Crystal  Space group  Theory  Result  measured
NaCrSe2  P-3m1  r²SCAN  net moment 0.75 μB per atom  NaCrSe2 (R-3m): saturation moment per atom 0.75 μB (single crystal, in a saturating field, 2 K, SQUID magnetometry)
CaYLi2In2  P-3m1  PET-OMat-S (machine-learned potential)  volume 25.5 Å³ per atom  -